{"compound": "ZrGe₂SiO₈", "space_group": "C2", "system": "C2 order with 100% unlike pairs", "method": "rigid-ion Morse (force field)", "cell volume per atom [A^3/atom]": 19}
{"compound": "WTiC2", "space_group": "R-3m", "method": "LDA", "cell volume per atom [A^3/atom]": 10}
{"compound": "WMoS₂Se₂", "space_group": "P3m1", "system": "+2% uniaxial strain along [11-20]", "method": "GFN1-xTB (tight binding)", "cell volume per atom [A^3/atom]": 18}
{"compound": "cubic perovskite SrMoO₃", "method": "PBE", "cell volume per atom [A^3/atom]": 13}
{"compound": "Pt₆ZnSn", "space_group": "P4/mmm", "system": "+2.4% uniaxial strain along [001]", "method": "PET-OMat-S (machine-learned potential)", "cell volume per atom [A^3/atom]": 16}
{"compound": "Ge4SSe2Te", "space_group": "Pm", "method": "optB88-vdW", "cell volume per atom [A^3/atom]": 26}
{"compound": "CsPbI₂Br", "space_group": "P4/mmm", "system": "at 4 GPa", "method": "PBEsol", "cell volume per atom [A^3/atom]": 40, "expt.": "CsPbI2Br (P21/m) at ambient pressure: volume 48.16 Å³/atom (295 K, diffraction)"}
{"compound": "Ga3AlN3Sb", "space_group": "P3m1", "system": "+2% biaxial strain in the (0001) plane", "method": "rev-vdW-DF2", "cell volume per atom [A^3/atom]": 16}
{"compound": "B20 RhSn", "system": "+0.5% uniaxial strain along [110]", "method": "PET-MAD-S 1.6 (machine-learned potential)", "cell volume per atom [A^3/atom]": 17, "expt.": "unstrained RhSn (P213): volume 16.92 Å³/atom (diffraction)"}
{"compound": "CdZnSSe", "space_group": "P3m1", "system": "-1% biaxial strain in the (0001) plane", "method": "PET-OMat-S (machine-learned potential)", "cell volume per atom [A^3/atom]": 25}
{"compound": "Cs₂CuScCl₆", "space_group": "P3̄m1", "method": "PBEsol", "cell volume per atom [A^3/atom]": 27}
{"compound": "Na3In2F5", "space_group": "I4/mmm", "method": "SevenNet-l3i5 (machine-learned potential)", "cell volume per atom [A^3/atom]": 18}
{"compound": "orthorhombic BaI₂", "method": "MACE-MPA-0+D3(BJ) (machine-learned potential)", "cell volume per atom [A^3/atom]": 42, "expt.": "volume 42.18 Å³/atom (diffraction)"}
{"compound": "B20 NiSi", "system": "+3.6% uniaxial strain along [111]", "method": "PBEsol", "cell volume per atom [A^3/atom]": 11, "expt.": "unstrained NiSi (Pnma): volume 12.15 Å³/atom (diffraction)"}
{"compound": "Li3Ca3CdPb", "space_group": "R-3m", "method": "PBEsol", "cell volume per atom [A^3/atom]": 27}
{"compound": "IrCo₅", "space_group": "Amm2", "system": "-2% biaxial strain in the (100) plane", "method": "SevenNet-l3i5 (machine-learned potential)", "cell volume per atom [A^3/atom]": 11}